| Formula | Symmetry | Functional | Remark | Result | experiment |
|---|---|---|---|---|---|
| Sr3Ga3N5 | P-1 | r²SCAN | - | magnetic moment 0.0 μB/atom | - |
| BaMgO₂ | P3₁21 | r²SCAN | - | computed band gap 3.8 eV | - |
| Zr₃Te | I4̄ | r²SCAN | - | ΔHf -0.6 eV atom⁻¹ | - |
| La₄CO₃ | Cmmm | r²SCAN | - | electrical resistivity of a square nanowire 8 nm wide at 300 K (r2SCAN) 40.0 μΩ-cm | - |
| Y2GaP | Cmcm | r²SCAN | - | magnetic moment 0.0 μB/atom | - |
| As₃Se₂ (011̄2) surface | R3̄m | r²SCAN+rVV10 | perhaps lowered by a distortion | surface energy 0.3 J m-2 | - |
| thallium(III) selenide | Cc | r²SCAN | - | B0 17 GPa | - |
| L21 Rh₂MnGe | - | r²SCAN, for the best-conducting or the mean polarisation | above a zero of ε1 at 1.13 eV that is too damped to count | energy of the first plasmon for the polarisation of highest conductivity or averaged over polarisations 19.29 eV | - |
| Ti₄GaAlN₂ | P6̄m2 | r²SCAN | without scattering by electrons; metallic, and in good metals electrons carry most of the heat; the lattice part leaves out scattering by electrons, so may be too high | κel at 300 K from the Wiedemann–Franz relation 32.00 W m-1 K-1; κL along a at 300 K (BTE, r2SCAN) 24.72 W m-1 K-1; r2SCAN lattice thermal conductivity κL in the b direction at 300 K from the phonon Boltzmann equation 24.72 W m-1 K-1; κph ∥ c (300 K, BTE, r2SCAN) 10.02 W m-1 K-1; isotopically pure average lattice thermal conductivity at 300 K (r2SCAN, BTE) 21.00 W m-1 K-1; max. principal κL (300 K, BTE, r2SCAN) 24.72 W m-1 K-1 | - |
| Ho₃CoO₆ | Cmc2₁ | r²SCAN | 4f moments left out; the magnetic order is undecided | maximum local magnetic moment 2.72 Bohr magnetons; saturation magnetization 0.36 T; energy of the lowest non-ferromagnetic order relative to the ferromagnetic state 2 meV per magnetic atom | - |
| tetragonal double perovskite Sr₂GaSbO₆ | - | HSE | - | computed Eg (direct) 3.32 eV; computed band gap including spin-orbit coupling 3.31 eV; D_calc 6.32 g cm⁻³; energy above the convex hull of competing phases 13 meV per atom | band gap 3.52 eV (powder, 295 K, diffuse reflectance), density 6.22 g/cm³ (tetragonal) |
| barium azide | P2₁/m | r²SCAN+rVV10 | - | ΔHf -0.3 eV atom⁻¹ | formation enthalpy -22.3 kJ/mol, or -0.033 eV/atom (298.15 K) |